{"formula": "YScAu2Ge2", "sg": "P3m1", "xc": "BEEF-vdW", "calculated energy band gap [eV]": 0.00}
{"formula": "HfPd3", "sg": "Pm-3m", "xc": "PBEsol", "cell volume per atom [Å³ per atom]": 15.5, "expt.": "HfPd3 (P63/mmc): volume = 15.57 Å³/atom (diffraction)"}
{"formula": "Sr3Zn3BiAs2H3", "sg": "R3", "case": "under 2.5 GPa pressure", "xc": "r2SCAN", "cell volume per atom [Å³ per atom]": 19.0}
{"formula": "Pb3Zn2STe4", "sg": "Cm", "xc": "HSE06", "ΔHf [eV per atom]": -0.41}
{"formula": "Mn2Fe2Ni", "sg": "I4mm", "xc": "SevenNet-0 (machine-learned potential)", "shear modulus (VRH average) [GPa]": 106.6, "Young's modulus (Voigt–Reuss–Hill average) [GPa]": 285.0, "second-order elastic constant C11 [GPa]": 532.4, "second-order elastic constant C12 [GPa]": 164.0, "second-order elastic constant C13 [GPa]": 225.9, "second-order elastic constant C33 [GPa]": 351.1}
{"formula": "NaIrTe2", "sg": "P63/mmc", "case": "-1.5% (0001) biaxial strain", "xc": "r2SCAN", "remark": "without LO-TO splitting", "highest optical phonon frequency at Γ [1/cm]": 189}
{"formula": "Mg2Zn2HfSnO8", "sg": "C2/m", "xc": "PBEsol", "minimum optical phonon frequency ω_min at the Γ point (imaginary modes negative) [1/cm]": 77.79}
{"formula": "BaCu2AlS4", "sg": "I-42m", "xc": "HSE06", "calculated energy band gap [eV]": 0.00}
{"formula": "Pb2Zn2S3Se", "sg": "R-3m", "xc": "r2SCAN", "ΔHf [eV per atom]": -0.58}
{"formula": "PdAl", "sg": "P213", "case": "+2% biaxial strain in the (001) plane", "xc": "HSEsol", "density of states within about 0.2 eV of the Fermi energy [states/eV per atom]": 0.210, "strain energy [meV per atom]": 10.36, "mean in-plane stress (negative in compression) [GPa]": 5.637}
{"formula": "ZnCN2 (zinc cyanamide)", "sg": "R-3m", "xc": "M05-2X", "calculated Eg^dir [eV]": 7.524}
{"formula": "RbMgBiBr6", "sg": "P312", "case": "on the lattice of CsMgBiBr6", "xc": "AM05", "remark": "doubtful: it relaxed to a cell whose proportions differ from the given one's by over 8%", "minimum optical phonon frequency ω_min at the Γ point (imaginary modes negative) [1/cm]": 21.07}
{"formula": "KLi2Ag2NBr2", "sg": "R-3m", "xc": "r2SCAN+SOC", "remark": "doubtful: it includes the strain energy of another functional's geometry", "ΔHf [eV per atom]": -0.60}
{"formula": "Zr4CoPd", "sg": "P4/mmm", "xc": "EAM (force field)", "minimum optical phonon frequency ω_min at the Γ point (imaginary modes negative) [1/cm]": 82.43}
{"formula": "K2WOCl5", "sg": "I4mm", "xc": "r2SCAN", "density of states within about 0.2 eV of the Fermi energy [states/eV per atom]": 0.421}
{"formula": "CuAuCdGeTe4", "sg": "I-4", "xc": "optB88-vdW", "remark": "without LO-TO splitting", "highest optical phonon frequency at Γ [1/cm]": 190}
{"formula": "BaFeO3", "sg": "Pm-3m", "case": "-1.5% (001) biaxial strain", "xc": "LDA+U", "net magnetic moment μ [μ_B/atom]": 0.80, "expt.": "unstrained BaFeO3 (cubic perovskite, Pm-3m): saturation moment per atom = 0.7 μB (powder, in a saturating field, magnetisation)"}
{"formula": "NaIrF6", "sg": "R-3", "case": "+1.5% uniaxial strain parallel to [1-100]", "xc": "PBEsol", "remark": "doubtful: two programs disagree under PBEsol", "cell volume per atom [Å³ per atom]": 16.5}
{"formula": "Y2GeO5 (yttrium oxyorthogermanate)", "sg": "Cmc21", "case": "with the lattice vectors of Bi2GeO5", "xc": "r2SCAN", "remark": "without LO-TO splitting", "highest optical phonon frequency at Γ [1/cm]": 799}
{"formula": "TiZr2V", "sg": "F-43m", "xc": "LDA", "calculated energy band gap [eV]": 0.00}
{"formula": "Sc4Au3In", "sg": "R-3m", "case": "at 4.5 GPa", "xc": "PBEsol", "cell volume per atom [Å³ per atom]": 18.8}
{"formula": "InSiS3", "sg": "C2/m", "xc": "rVV10", "density [g/cc]": 3.468, "mean distance to the closest neighbouring atom [angstrom]": 2.234, "lattice parameter a [angstrom]": 11.85, "length of lattice vector b [angstrom]": 3.571, "lattice parameter c [angstrom]": 10.88, "interaxial angle β in the conventional cell [degrees]": 96.17}
{"formula": "BaPdInAl", "sg": "R3m", "xc": "HSE06", "remark": "without LO-TO splitting", "highest optical phonon frequency at Γ [1/cm]": 258}
{"formula": "Sr2HgMoO6", "sg": "I4/m", "xc": "r2SCAN+D3(BJ)", "remark": "doubtful", "direction-averaged hole mass mh (harmonic mean) [m0]": 2.449}
{"formula": "Ti2CrMo3", "sg": "R-3m", "xc": "r2SCAN", "density of states within about 0.4 eV of the Fermi energy [states/eV per atom]": 0.629, "maximum phonon frequency at Γ (simulation cell) [1/cm]": 372.3, "alloy formation enthalpy from the Fd-3m parent compounds TiCr2 and TiMo2 [meV per atom]": 17.42}
{"formula": "SiSSe", "sg": "C2/m", "case": "-3% biaxial strain in the (001) plane", "xc": "LDA+SOC", "calculated energy band gap [eV]": 2.09}
{"formula": "SnNb2O6", "sg": "C2/c", "xc": "HSE06", "calculated energy band gap [eV]": 2.50, "expt.": "optical gap = 2.33 eV (roughly, with about 2.45 eV in most powders from a flux, at an unstated temperature, by diffuse reflectance)"}
{"formula": "InCuHfSe3", "sg": "Cmcm", "xc": "r2SCAN", "electron band mass [m0]": 0.48}
{"formula": "Ti2MoAu", "sg": "Fm-3m", "xc": "PBEsol", "minimum optical phonon frequency ω_min at the Γ point (imaginary modes negative) [1/cm]": 160.1, "EPC constant λ": 0.402, "conduction-electron mean free path at room temperature [nm]": 4.068}
{"formula": "PuCl3 (plutonium trichloride)", "sg": "P63/m", "case": "+4.5% (0001) biaxial strain, out-of-plane dimension fixed", "xc": "PBEsol+SOC", "maximum local spin moment [Bohr magnetons]": 4.658, "maximum absolute site-resolved orbital moment m_orb [Bohr magnetons]": 3.467}
{"formula": "AgAlTe2 (silver aluminum telluride)", "sg": "Pmn21", "case": "+0.8% (100) biaxial strain", "xc": "SCAN+rVV10", "cell volume per atom [Å³ per atom]": 30.4, "expt.": "unstrained AgAlTe2 (I-42d): volume = 29.31 Å³/atom (diffraction)"}
{"formula": "GaBP2", "sg": "P3m1", "case": "+3% (0001) biaxial strain, out-of-plane dimension fixed", "xc": "PET-OMAD-S+D3(BJ) (machine-learned potential)", "strain energy [meV per atom]": 20.91, "mean in-plane stress (negative in compression) [GPa]": 6.942}